DFT results

| crystal | space group | system | measured | functional | remark | result |
|---|---|---|---|---|---|---|
| BaS3 | Aea2, orthorhombic | (100) face, 13.7-Å-thick slab | BaS3 (P-421m): optical gap = 2.6 eV (give or take 0.1, at room temperature, from a Tauc plot of transmittance, on a polycrystalline film) | HSE | - | calculated smallest direct gap 2.240 eV |
| Sb3Se4 | R-3m | neutral Sb vacancy (site 1 of 2), 49-atom cell | - | DFT-LDA | - | density of states within about 0.4 eV of the Fermi level 0.307 states/eV per atom |
| CsKZn2As2 | P-3m1, trigonal | (11-20) face, 8.4-Å-thick slab | - | r²SCAN | - | ionization potential 3.6 eV |
| alpha-FeSi2 | - | (001) face, 5.1-Å-thick slab | - | r²SCAN+rVV10 | - | surface energy 2.5 J/m² |
| InAl5Sb6 | Pm, monoclinic | neutral Sb vacancy defect (site 5 of 6), 24-atom simulation cell | - | HSE03 | doubtful | net spin moment of the cell 0.000 μB; largest spin moment on one atom 0.000 μB |
| Ni3Al2 | Fdd2, orthorhombic | substitutional Pt on the Ni site (site 1 of 2), 1 out of 18 | - | BEEF-vdW | - | density of states within about 0.4 eV of the Fermi level 0.611 states/eV per atom |
| NpAsTe | P4/nmm, tetragonal | - | - | GGA-PBEsol | - | net magnetic moment 1.2 μB per atom |
| MgPtAl5 | P4/mmm, tetragonal | substitutional Zn on the Al site (11-fold site), 1 out of 20 | - | HSE | - | density of states within about 0.4 eV of the Fermi level 0.287 states/eV per atom |